Simulation summary

When ThLi2Te3 (C2/m) is calculated with r2SCAN+rVV10, the energy above hull is 12 meV/atom, the cohesive energy is 4.14 eV/atom, the density is 5.94 g/cm³ and the formation energy with spin-orbit coupling is -1.286 eV/atom.

We ran HSE06 on YBiSe3 (R3m) and found that its computed least direct gap is 1.57 eV, its computed band gap with spin-orbit coupling is 0.72 eV and its computed least direct gap with spin-orbit coupling is 0.72 eV.

We ran r2SCAN shifted to the HSE06 gap on HfO6S (Pnma) and found that its refractive index at long wavelengths is 1.68, its electronic permittivity is 2.83, its refractive index at 589 nm is 1.70, its birefringence at long wavelengths is 0.011, its birefringence at 589 nm is 0.011 and its Abbe number is 60.

We ran r2SCAN+rVV10 on AuGe2S2 (C2/m) and found that its absorption of a small sphere in water (400 to 700 nm) is 11 μm²/μm³ and its absorption of a small sphere in water (700 to 1350 nm) is 5.7 μm²/μm³.

When W2MoSe4S2 (P3m1) is calculated with r2SCAN shifted to the HSE06 gap + spin-orbit coupling, the refractive index at long wavelengths is 3.42, the electronic permittivity is 11.7, the refractive index at 589 nm is 4.20, the birefringence at long wavelengths is 0.750, the birefringence at 589 nm is 1.460 and the onset of direct absorption at 1 per μm is 1.67 eV.

We ran HSE06 on Y2Ag3SbSe6 (C2/m) and found that its computed band gap is 1.1 eV.

When the Mössbauer hyperfine parameters of 193Ir in IrMoNbTi (F-43m) is calculated with r²SCAN, the isomer shift against Ir metal (Ir) is 1.55 mm/s and the quadrupole splitting (Ir) is 0.00 mm/s.

When La2PdPt3Ga2 (P3m1) is calculated with r²SCAN, the volume is 21 Å³ per atom.

When AuSb2 (Pa-3) is calculated with r²SCAN, the field gradient Vzz (Sb) is -2.70 ×10²¹ V/m², the field gradient's asymmetry (Sb) is 0.00, the quadrupole coupling size (Sb) is 35.5 MHz and the highest NQR line (Sb) is 10.6 MHz.

When Sr6PdAu3 (P21/m) is calculated with r²SCAN, the nearest neighbours (Pd–Au) is 2.92 Å, the nearest neighbours (Au–Au) is 2.95 Å, the nearest neighbours (Sr–Au) is 3.12 Å and the nearest neighbours (Sr–Pd) is 3.17 Å.

When the Mössbauer hyperfine parameters of 119Sn in Sn2In6Sr (P4/mmm) is calculated with r²SCAN, the isomer shift against CaSnO3 or SnO2 (Sn) is 2.33 mm/s, the quadrupole splitting (Sn) is -0.92 mm/s, the field gradient Vzz (Sn) is 11.1 ×10²¹ V/m² and the field gradient's asymmetry (Sn) is 0.00.

When post-perovskite NaZnF3 (Cmcm) is calculated with r2SCAN shifted to the HSE06 gap, the refractive index at 589 nm (along a) is 1.46, the refractive index at 589 nm (along b) is 1.45 and the refractive index at 589 nm (along c) is 1.45. In the lab, NaZnF3 (Pnma) shows a refractive index of 1.44 (powder, at 589 nm, grain immersion in white light).